First-principles data

formula; space group; method; bandgap (r2SCAN, SOC included) [eV]; experiment
Al3 O7 Sr1 Y1; Cmm2; r2SCAN + spin-orbit coupling; 4.96; -
N3 P1 Si1; P21; r2SCAN + spin-orbit coupling; 4.91; -
Cs3 Cu2 I5; Pnma; r2SCAN + spin-orbit coupling; 2.93; band gap 3.8 eV (single crystal)
GaTaO4 (gallium tantalate); Pbcn; r2SCAN + spin-orbit coupling; 3.54; GaTaO4 (P2/c): band gap 4.61 eV (powder, diffuse reflectance)
Bi1 Mg2 Na2 P1; P4mm; r2SCAN + spin-orbit coupling; 0.51; -
O10 Sn3 Sr4; I4/mmm; r2SCAN + spin-orbit coupling; 2.67; -
Cs2 Po1 S2; Cmc21; r2SCAN + spin-orbit coupling; 1.08; -
Br6 Hg1 Sr1 Tl2; R3; r2SCAN + spin-orbit coupling; 2.59; -
Cs1 K1 Te5; Cm; r2SCAN + spin-orbit coupling; 0.47; -
MgTaVO6; P42nm; r2SCAN + spin-orbit coupling; 1.33; -
As4S4 (arsenic(II) sulfide); C2/c; r2SCAN + spin-orbit coupling; 1.88; As4S4 (α-realgar, P21/c): band gap 2.4 eV
Ga1 O4 Sc1 Zn1; R3m; r2SCAN + spin-orbit coupling; 2.92; -